| formula | symmetry | functional | remark | result | lab value |
|---|---|---|---|---|---|
| CaGa2As2 | R-3m | r2SCAN+rVV10 | - | theoretical lowest direct bandgap 0.26 eV | - |
| CdCs2Te4 | I-42d, #122 | r2SCAN+rVV10 | - | theoretical lowest direct bandgap 1.19 eV | - |
| Er2Ba3O6 | Cmcm, #63 | HSE06 | 4f levels left out | theoretical lowest direct bandgap 3.96 eV | - |
| dolomite CaMgC2O6 | R-3, #148 | HSE06 | - | theoretical lowest direct bandgap 7.68 eV | - |
| PtLa2BaO5 | P4/mbm, #127 | HSE06 | - | theoretical lowest direct bandgap 3.96 eV | - |
| Ba2CaWO6 | C2/m | PBE | - | theoretical lowest direct bandgap 2.94 eV | Ba2CaWO6 (I4/m): band gap = 3.6 eV (powder, diffuse reflectance) |
| NaGaSe2S2 | P1 | HSE06 | - | theoretical lowest direct bandgap 2.35 eV | - |
| Mo3W3Na2S6 | P-6, #174 | HSE06 | - | theoretical lowest direct bandgap 0.66 eV | - |
| PdKRbI6 | F-43m, #216 | HSEsol | - | theoretical lowest direct bandgap 0.49 eV; crystallographic density Dx 4.82 g/cm³; decomposition energy ΔEd (compound minus competing phases) 31 meV atom⁻¹ | - |
| CsBaVS4 | P21/m | PBE | - | theoretical lowest direct bandgap 1.67 eV | - |
| ZnMn3Ba2As4 | C222, #21 | r2SCAN | - | theoretical lowest direct bandgap 0.54 eV | - |
| B2 KCl | - | HSE06 | - | theoretical lowest direct bandgap 6.76 eV | KCl (Fm-3m): band gap = 8.5 eV |
| Hf2CaO3F4 | R-3m, #166 | HSE06 | - | theoretical lowest direct bandgap 5.82 eV; crystallographic density Dx 7.00 g/cm³; decomposition energy ΔEd (compound minus competing phases) 198 meV atom⁻¹ | - |
| Au5Ag3S4 | P1, #1 | HSE06 | - | theoretical lowest direct bandgap 0.93 eV | - |
| reidite-type HfSiO4 | - | HSE06 | - | theoretical lowest direct bandgap 6.88 eV; crystallographic density Dx 7.73 g/cm³; decomposition energy ΔEd (compound minus competing phases) 79 meV atom⁻¹ | density = 7.76 g/cm³ (scheelite type) |
| Tc2AcLiO6 | R-3, #148 | r2SCAN | - | theoretical lowest direct bandgap 1.55 eV | - |
| CaZr(BO3)2 | R-3c | HSE06 | - | theoretical lowest direct bandgap 6.31 eV | - |
| PbTh2O4F2 | P-3m1 | HSE06 | - | theoretical lowest direct bandgap 5.25 eV | - |
| alpha-CdSO4 | - | HSE06 | - | theoretical lowest direct bandgap 5.57 eV | - |
| Na2CoSiO4 | Pc | r2SCAN | - | theoretical lowest direct bandgap 2.17 eV | - |
| TiBeLi2O4 | Pc, #7 | HSE06 | - | theoretical lowest direct bandgap 6.58 eV | - |
| GaTlO2 | P2_12_12_1, #19 | HSE06 | - | theoretical lowest direct bandgap 3.83 eV | - |
| CuCN | R3m | HSE06 | - | theoretical lowest direct bandgap 4.82 eV; crystallographic density Dx 2.15 g/cm³; decomposition energy ΔEd (compound minus competing phases) 321 meV atom⁻¹ | CuCN (monoclinic): density = 2.9 g/cm³ |
| NbCu2KS4 | P2, #3 | r2SCAN | - | theoretical lowest direct bandgap 2.09 eV | - |
| CuFeO5P | Pnma, #62 | r2SCANh | - | theoretical lowest direct bandgap 2.92 eV; crystallographic density Dx 4.44 g/cm³ | - |
| FeAuC3N3 | P-1, #2 | r2SCAN | - | theoretical lowest direct bandgap 0.82 eV | - |
| SiH2Br2 | P2_1/m, #11 | HSE06 | - | theoretical lowest direct bandgap 5.97 eV | - |
| Th5O8Se2 | I4/mmm | HSE06 | - | theoretical lowest direct bandgap 2.12 eV | - |
| InO3H3 | R3c, #161 | r2SCAN+rVV10 | - | theoretical lowest direct bandgap 3.60 eV | InO3H3 (Im-3): band gap = 5.17 eV |
| Tl2HgGeSe4 | I-42m | HSE06 | - | theoretical lowest direct bandgap 1.17 eV | - |
| BiAgO2 | C2/c, #15 | HSE06 | - | theoretical lowest direct bandgap 2.01 eV | - |
| MnKO2 | Pmmn, #59 | r2SCANh | - | theoretical lowest direct bandgap 3.48 eV; crystallographic density Dx 4.01 g/cm³ | - |